Calculated properties

Mg2CuSi2 (space group P4/mbm, #127) | DFT-r2SCAN | volumetric mass density: 3.403 g/cm3 | avg. NN distance rNN: 2.526 Å | lattice constant a: 6.215 Å | unit cell dimension c: 4.252 Å | average distance from the Cu site to its 4 nearest neighbors: 2.411 Å
monoclinic VBiO4 (space group C2/c, #15) | DFT-HSE06 | volumetric mass density: 7.083 g/cm3 | avg. NN distance rNN: 1.830 Å | lattice constant a: 5.110 Å | unit cell dimension c: 11.63 Å | average distance from the V site to its 6 nearest neighbors: 2.143 Å [lab value: density 6.95 g/cm³ (clinobisvanite), a = 5.19, b = 11.7, c = 5.09 Å (monoclinic clinobisvanite, X-ray diffraction, on the paper's own axes)]